Simulation summary

crystal, space group, case, functional, remark, result, experimental value
In₂GaAlN₄, Cm, +1.5% [100] uniaxial strain, AM05, -, conduction-band effective mass 0.09 mₑ, -
rock-salt GaN, Fm-3m, -, DFT (LDA), -, volume 9.3 Å^3/atom, GaN (P63mc): volume = 11.52 Å³/atom (diffraction)
R8 silicon, -, at a pressure of 7.5 GPa, RPBE, -, lowest optical phonon frequency at Γ (imaginary shown as negative) 107.4 cm-1, -
Ga4TeSeS2, -, "sheet, +2% biaxial strain in its plane", PBE0@PBE, doubtful, E_vac − E_CBM 3.87 eV, -
SnGeTi₂O₈, Pmmm, +1.6% [001] uniaxial strain, MACE-MPA-0 (machine-learned potential), -, volume 11.1 Å^3/atom, -
MnFe₂Ni, P4mm, -, PET-OMat-S (machine-learned potential), -, lowest optical phonon frequency at Γ (imaginary shown as negative) 153.0 cm-1, -
K2AuYCl6, Fm-3m, -, LAK, doubtful, conduction-band effective mass 0.43 mₑ, -
Ag₆SbBi, P6̄m2, -, DFT-PBE, doubtful, DOS within ~0.2 eV of E_F 0.224 states/eV per atom, -